VTl3Cl7 (space group Cm); HSE06; calculated band gap 1.3 eV
Cu2Na2TeO6 (space group C2/m); r²SCAN+U; quadrupole coupling size (Cu) 79.4 MHz; highest NQR line (Cu) 39.9 MHz; field gradient Vzz (Te) 9.39 ×10²¹ V/m²; field gradient's asymmetry (Te) 0.68
C6H4Cl3NO2S (space group P21/c); r²SCAN+rVV10; electrons per atom (filled shells, C 2p) 2.8; band centre from the valence band top (filled shells, C 2p) -4.37 eV; electrons per atom (filled shells, H 1s) 0.7; band centre from the valence band top (filled shells, H 1s) -5.39 eV; electrons per atom (filled shells, O 2p) 4.7; band centre from the valence band top (filled shells, O 2p) -3.49 eV
In4LaCa3 (space group R-3m); r2SCAN; bulk modulus 42 GPa
Cu6Pd12Mn (space group R-3); r2SCAN; mean Bader charge (Mn) 0.98 e; mean Bader charge (Pd) -0.21 e; mean Bader charge (Cu) 0.25 e
TaZr3Sc3N8 (space group R-3m); r2SCAN; interband ε2 (0.5 eV) 3.7; interband ε2 (0.75 eV) 1.1; interband ε2 (1 eV) 1.4; interband ε2 (1.25 eV) 4.1; interband ε2 (1.5 eV) 1.7; interband ε2 (2 eV) 0.61
Zn3AgHf2 (space group Fmmm); r2SCAN; states at Fermi level with spin-orbit coupling 0.69 per eV per atom
Ga3Zn4La2Ge (space group P-4m2); r2SCAN; states at the Fermi level per eV per atom of its element (La 5d) 0.49; states at the Fermi level per eV per atom of its element (La 4f) 0.11; states at the Fermi level per eV per atom of its element (Zn 3d) 0.012; states at the Fermi level per eV per atom of its element (Ga 4s) 0.036; states at the Fermi level per eV per atom of its element (Ga 4p) 0.34; states at the Fermi level per eV per atom of its element (Ge 4s) 0.085
NiCoTi2 (space group P4/mmm); r2SCAN; resistivity times mean free path along worst axis 15.7 ×10⁻¹⁶ Ω m²
Au3RuSc4 (space group P4/mmm); r2SCAN; plasma frequency 4.86 eV; rms Fermi velocity 5.45 ×10⁵ m/s; resistivity times mean free path 12.2 ×10⁻¹⁶ Ω m²; lowest plasma frequency 4.33 eV; highest plasma frequency 5.11 eV; resistivity times mean free path along best axis 11.5 ×10⁻¹⁶ Ω m²
Al3MnHf3Si2 (space group P-62m); r2SCAN; states at the Fermi level per eV per atom of its element (Hf 5d) 0.68; states at the Fermi level per eV per atom of its element (Mn 3d) 0.73; states at the Fermi level per eV per atom of its element (Al 3p) 0.10; states at the Fermi level per eV per atom of its element (Si 3p) 0.077
Ag2NiCoLa6 (space group R-3); r2SCAN; reflectance (450 nm) 47 %; reflectance (550 nm) 55 %; reflectance (633 nm) 59 %; reflectance (650 nm) 59 %
PtNaPS4 (space group I4/mcm); r²SCAN with spin–orbit coupling; valence spin splitting 0.00 meV; valence spin splitting coefficient α 0.00 eV Å; conduction spin splitting 0.00 meV; conduction spin splitting coefficient α 0.00 eV Å
Sn3Rh2CoMg3 (space group P-62m); r2SCAN; electrons per atom (filled shells, Co 3d) 8.0; band centre from the Fermi level (filled shells, Co 3d) -1.77 eV; electrons per atom (filled shells, Rh 4d) 8.7; band centre from the Fermi level (filled shells, Rh 4d) -2.16 eV; electrons per atom (filled shells, Sn 5s) 1.5; band centre from the Fermi level (filled shells, Sn 5s) -7.74 eV
Nb14AgO36 (space group Immm); HSE06; calculated least direct gap 0.49 eV
W2Rh3Ir3 (space group Amm2); r2SCAN; states at the Fermi level per eV per atom of its element (W 5d) 0.50; states at the Fermi level per eV per atom of its element (Rh 4d) 0.72; states at the Fermi level per eV per atom of its element (Ir 5d) 0.53
CaO2 (space group C2/c); r2SCAN; elastic constant (C46) 3.3 GPa
V2CaTeO8 (space group C2/m); r2SCAN; bulk over shear modulus 1.86; longitudinal sound speed 5.25 km/s; transverse sound speed 2.94 km/s; mean sound speed 3.27 km/s; Debye temperature 397 K; minimum lattice thermal conductivity 1.0 W/(m K)
CuNiPdSe4 (space group Imma); r2SCAN; mean Bader charge (Cu) 0.46 e; mean Bader charge (Ni) 0.61 e; mean Bader charge (Pd) 0.33 e; mean Bader charge (Se) -0.35 e
VSiO3 (space group C2/c); r²SCAN+U; Curie Weiss temperature -689 K
Ba2PdAu3In4 (space group P-4m2); r2SCAN; volume 26 Å³ per atom
Sm2ZrS5 (space group Pnma); r2SCAN; electron mass (along b) 0.49 m_e; electron mass (along c) 0.89 m_e; electron mass (along a) 0.96 m_e
ordered Zr0.5Ti0.5Te2 (space group P2/m); r²SCAN+rVV10; elastic constant (C44) 15.5 GPa; elastic constant (C55) 15.2 GPa; elastic constant (C66) 29.4 GPa; elastic constant (C15) 5.2 GPa; elastic constant (C25) -5.0 GPa; elastic constant (C35) -0.1 GPa
NiCu2Ba2F12 (space group P-1); r²SCAN+U; bulk modulus 61 GPa
CdKAsBr6 (space group P312); r²SCAN+rVV10; electrons per atom (filled shells, As 4p) 2.4; electrons per atom (filled shells, Br 4p) 5.5; band centre from the valence band top (filled shells, Br 4p) -1.50 eV
C9H4Cl3IO (space group P-1); r²SCAN+rVV10; energy of formation 0.0 eV per atom
PbFCl-type BiOBr; r²SCAN shifted to the HSE06 gap with spin–orbit coupling; refractive index at long wavelengths 2.52; electronic permittivity 6.37; refractive index at 589 nm 2.69; birefringence at long wavelengths 0.243; birefringence at 589 nm 0.293; Abbe number 11 [measured: BiOBr (layered BiOBr, P4/nmm): refractive index 2.2 (nanostructure, at 1550 nm, in the basal plane, spectral ellipsometry)]
HfSnGe2O7 (space group C2); HSE06; calculated band gap 4.1 eV
BeYTlF6 (space group P21/m); r²SCAN shifted to the HSE06 gap; onset of direct absorption at 1 per μm 6.86 eV; calculated onset above band gap 0.16 eV; onset of direct absorption at 10 per μm 6.90 eV; direct absorption at 589 nm 0.00 per μm; efficiency of an ideal solar cell 0.5 μm thick by direct absorption 0.0 %
In5RuSc (space group P4/mmm); r2SCAN; absorption of a small sphere in water (400 to 700 nm) 12 μm²/μm³; absorption of a small sphere in water (700 to 1350 nm) 5.9 μm²/μm³
AuCuF4 (space group P-1); r2SCAN; bulk over shear modulus 2.18; longitudinal sound speed 3.04 km/s; transverse sound speed 1.62 km/s; mean sound speed 1.81 km/s; Debye temperature 224 K; minimum lattice thermal conductivity 0.60 W/(m K)
Gd2Si2O7 (space group P21/c); r2SCAN; electron density of states mass 42 m_e; effective density of conduction states at 300 K 6.9e+21 per cm³; distance to the next conduction band of its spin 0.00 eV; distance to the conduction bottom of the other spin 0.11 eV; hole mass 5.6 m_e; hole density of states mass 4.1 m_e